Simulation summary

vdW-DF-cx predicts that chromium thiobromide (space group Pmmn) (at 6 GPa) has a net magnetic moment of 1.00 μB/atom. Experiment gives CrSBr (orthorhombic layered van der Waals, Pmmn) at ambient pressure a saturation moment per atom of 0.9167 μB (single crystal, in a saturating field, magnetization).

r2SCAN predicts that InAlNAs (space group Pmm2) has a volume of 18.2 Å³/atom.

EAM (force field) gives Ta2Mo3Co3 (space group Amm2) (at 6 GPa) a volume of 14.2 Å³/atom.

HSEsol predicts that InSc3N4 (space group P-6m2) has a calculated band gap of 2.15 eV.

PET-MAD-S 1.6 (machine-learned potential) gives Hf2Zr3CN4 (space group R-3m) (-0.5% biaxial strain in the (0001) plane) a volume of 12.1 Å³/atom.

PBE0 predicts that cubic strontium titanium trioxide (at 4 GPa) has a calculated band gap of 4.07 eV. In experiments on SrTiO3 (Pm-3m) at ambient pressure, the band gap is 3.2 eV (powder, photoelectrochemical photocurrent spectrum).

PBEsol predicts that MnTi2SnO6 (space group R3) (+1% biaxial strain in the (0001) plane) has a strain normal to the (0001) plane of -0.845 %.

rev-vdW-DF2 gives GaB5N3As3 (space group P-6m2) (remark: doubtful) a lattice constant c of 19.83 Å and a mean distance from the As site to its 3 nearest neighbours of 1.838 Å.

r2SCAN predicts that Hf2WMo3N6 (space group P3m1) (-0.75% biaxial strain in the (0001) plane) has a strain normal to the (0001) plane of 0.441 %.

GFN1-xTB (tight binding) predicts that ZrPtS2Se2 (space group P2/m) (remark: doubtful: it relaxed to a cell whose proportions differ from the given one's by over 8%) has a volume of 20.6 Å³/atom.

RPBE+SOC predicts that SiMoN2 (space group P3m1) has a density of states within about 0.2 eV of the Fermi level of 0.114 states/eV per atom.

SevenNet-0 (machine-learned potential) predicts that AgNaO (space group P4/mmm) has a volume of 16.3 Å³/atom. Experiment gives AgNaO (I-4m2) a volume of 17.37 Å³/atom (diffraction).

r²SCAN+rVV10 predicts that Mo2SSeTe2 (space group Cm) has a calculated band gap of 0.60 eV.

SevenNet-0 (machine-learned potential) predicts that C15 ZrZn2 has a volume of 17.0 Å³/atom. In experiments on it, the volume is 16.86 Å³/atom (diffraction).

PBE predicts that wurtzite boron monophosphide (remark: doubtful: it includes the strain energy of another functional's geometry) has a formation energy of -0.42 eV/atom. In experiments on BP (cubic, F-43m), the formation enthalpy is -27.6 kcal/mol (298 K).

r2SCAN gives Ti3V2Si3 (space group P6_3/mcm) (-3% biaxial strain in the (10-10) plane) a volume of 13.7 Å³/atom.

GFN1-xTB (tight binding) gives Ga2Al3As5 (space group R3m) (remark: without LO-TO splitting) a highest zone-center phonon frequency of 359 cm-1.

rev-vdW-DF2 gives titanium(II) selenide (space group P6_3/mmc) (-1.2% biaxial strain in the (0001) plane) a volume of 16.7 Å³/atom. Experimentally, unstrained TiSe (P63/mmc) has a volume of 17.06 Å³/atom (diffraction).

GFN1-xTB (tight binding) gives GeBi4Te7 (space group P-3m1) (-2.25% uniaxial strain along [1-100], other dimensions held) a lowest optical phonon at the zone centre (negative if imaginary) of -146.6 cm⁻¹.

r2SCAN gives Sr2ZrSnO6 (space group Fm-3m) a volume of 13.9 Å³/atom.

PBE0@PBE predicts that ditantalum pentoxide (space group Pmmn) has a calculated band gap of 4.67 eV. Experiment gives Ta2O5 (Amm2) a band gap of 4.0 eV (powder, diffuse reflectance).

PW91 gives HfNb4C5 (space group R-3m) (+2.4% biaxial strain in the (0001) plane) (remark: doubtful) a density of states within about 0.2 eV of the Fermi level of 0.244 states/eV per atom.

PBEsol gives half-Heusler LuPtBi (space group F-43m) a volume of 23.8 Å³/atom.

PET-OMat-S (machine-learned potential) predicts that Ga3SbAs2 (space group I-4m2) has a shear modulus (Hill average) of 33.23 GPa, a Young's modulus (Hill average) of 82.49 GPa, an elastic constant C11 of 102.6 GPa, an elastic constant C12 of 19.64 GPa, an elastic constant C13 of 37.94 GPa and an elastic constant C33 of 81.82 GPa.

PBEsol predicts that MgTiS3 (space group P1) has a volume of 19.3 Å³/atom.

PBE predicts that Sr2ZrPbO6 (space group Amm2) has a calculated smallest direct gap of 1.362 eV.

PET-MAD-S 1.6 (machine-learned potential) predicts that Na2Au4CdS4 (space group Ibam) has a volume of 22.6 Å³/atom.

r²SCAN+D3(BJ) predicts that purple gold (AuAl2) has a density of states within about 0.2 eV of the Fermi level of 0.291 states/eV per atom and a mean Fermi velocity of 11.25 10⁵ m/s.

PBEsol+D3(BJ) gives InGa3S4 (space group P3m1) (on the lattice of InGa3Se4) a calculated smallest direct gap of 0.561 eV.

r2SCAN gives Mo2Ti2CN3 (space group R3m) a volume of 9.9 Å³/atom.

PBE predicts that NbZrCrN3 (space group I4mm) (+1% biaxial strain in the (001) plane) has a strain normal to the (001) plane of -0.640 %.

PBE gives MnIn2O4 (space group Fd-3m) (-0.75% biaxial strain in the (001) plane) (remark: without LO-TO splitting) a highest zone-center phonon frequency of 530 cm-1.